According to vdW-DF2, Bi4Te4SeS (P2/m) has a volume of 37.0 Å³/atom.

At the r2SCAN+D4 level, Li₂HgBr₄ (I4̄2m) (at 1.5 GPa) shows a volume of 26.3 Å³/atom.

At the PET-MAD-S 1.6 (machine-learned potential) level, BaSn₃Te₄ (Cmmm) shows a volume of 35.5 Å³/atom.

According to PET-MAD-S 1.6 (machine-learned potential), ordered PbS₀.₂₅Se₀.₇₅ (Pmmm) has a volume of 28.9 Å³/atom.

According to rVV10, TaMn4Ru (F-43m) (-1% biaxial strain in the (111) plane) has a volume of 12.5 Å³/atom.

According to DFT (PBEsol), LuScGe2O7 (C2) has a volume of 12.9 Å³/atom.

At the r2SCAN+D3(BJ)+SOC level, ordered CuHgScTe₀.₅S₂.₅ (P1) shows a volume of 23.3 Å³/atom.

According to vdW-DF3-opt2, Ba₄N₂HI (R3̄m) has a volume of 27.4 Å³/atom.

At the r2SCAN+D4 level, Cu₆AuAl (P6̄m2) shows a volume of 12.5 Å³/atom.

According to HSE06 hybrid DFT, BaAl₂Te₄ (Cccm) has a volume of 36.0 Å³/atom. As measured, BaAl2Te4 (P4/nbm) has a volume of 34.77 Å³/atom (diffraction).

According to DFT (PBEsol), Al2Se2Te (I41md) has a volume of 27.9 Å³/atom.

At the PBEsol+D3 level, B2AsSb (P-4m2) shows a volume of 15.8 Å³/atom.